Formula & Space group & Case & experimental value & Method & Remark & Result \\
\hline
CB4Cl6O & R3m, No. 160 & - & volume 22.69 Å³/atom (292 K, diffraction) & optB88-vdW & - & cell volume per atom 20.5 A^3/atom \\
Ta2Co2AlBi & I-42d, No. 122 & - & - & r2SCAN & - & electron effective mass m* 0.97 m_e \\
Cd4SnTe5 & R-3m, No. 166 & - & - & PET-OMat-S (machine-learned potential) & - & cell volume per atom 29.6 A^3/atom \\
TiBiO3 & R-3c & - & - & r2SCAN & - & cell volume per atom 12.1 A^3/atom \\
1T-VSeS & P3m1, No. 156 & - & - & PBEsol+DMFT & - & maximum PM-phase persistent d-shell moment 0.491 μ_B; maximum instantaneous local moment of a d shell 1.874 μ_B; effective mass enhancement 1.470 \\
BaNi3O4 & Cmmm, No. 65 & - & - & PET-OMat-S (machine-learned potential) & not the ground state & cell volume per atom 15.0 A^3/atom \\
C14H20CuF12N2O2 & P2/c, No. 13 & - & - & PBEsol+DMFT & - & maximum PM-phase persistent d-shell moment 0.781 μ_B; maximum instantaneous local moment of a d shell 0.899 μ_B \\
TiCuAgF8 & P3m1, No. 156 & pressure: 12 GPa & - & r2SCAN & doubtful & density of states within about 0.4 eV of the Fermi energy 0.106 states/eV per atom; maximum local spin moment 0.825 μ_B \\
AlO & P41212 & on the lattice of GaO & - & r2SCAN & - & calculated Eg (direct) 3.509 eV \\
LiZnGe & P63/mmc, No. 194 & - & - & PET-OMAD-S (machine-learned potential) & without LO-TO splitting & ω_max(Γ) 347 cm-1 \\
Na2HgSiS3Se & Cm & - & - & PBEsol & - & Debye characteristic temperature from elastic data 205.4 K \\
CsSrBi & P4/nmm, No. 129 & pressure: 3 GPa & - & HSE06 & - & elastic stiffness constant C33 40.18 GPa; elastic stiffness constant C44 1.89 GPa; ν (Hill average) 0.393 \\
C7H7BrO4 & P-1, No. 2 & - & - & SevenNet-0+D3(BJ) (machine-learned potential) & - & enthalpy of formation -0.58 eV/atom \\
ordered Zr5Mo0.5W0.5 & P-1, No. 2 & - & - & HSE06 & - & calculated E_gap 0.00 eV \\
chalcopyrite cadmium germanium arsenide & - & +0.75% (110) biaxial strain & - & PET-OMat-S (machine-learned potential) & - & E_strained − E_unstrained 0.910 meV atom⁻¹; mean in-plane stress σ∥ (positive = tensile) 0.724 GPa \\
V5Cr3 & P4/mmm, No. 123 & uniaxial ε_[110] = +2%, ε⊥ = 0 & - & PBEsol & - & density of states within about 0.2 eV of the Fermi energy 1.153 states/eV per atom; E_strained − E_unstrained 3.916 meV atom⁻¹; longitudinal stress in uniaxial tension (+) or compression (−) 5.206 GPa \\